Calculated properties

When CdSe (P63mc) is measured, the band gap is 1.74 eV (α, 298 K). When wurtzite CdSe in P63mc is calculated with PBE+D3, the calculated bandgap energy is 0.76 eV.

As measured, Mg0.5Zn0.5O (alloy) has a band gap of 4.5 eV (film, metastable solid solution). We ran HSEsol on ordered Mg$_{0.5}$Zn$_{0.5}$O in Cm, no. 8 (under an applied pressure of 12 GPa) and found that its calculated bandgap energy is 3.83 eV.

Experiment gives PbSnO3 (Fd-3m) a band gap of 2.8 eV (powder, UV-vis diffuse reflectance). We ran MS2 on cubic perovskite PbSnO$_3$ in Pm-3m, no. 221 and found that its calculated bandgap energy is 2.04 eV.

We ran DFT-PBEsol on ordered AlAs$_{0.5}$Sb$_{0.5}$ in P3m1, no. 156 ((0001) biaxial strain, ε = -1%) and found that its minimum optical phonon frequency ω$_{min}$ at the Γ point (imaginary modes negative) is 51.68 cm⁻¹.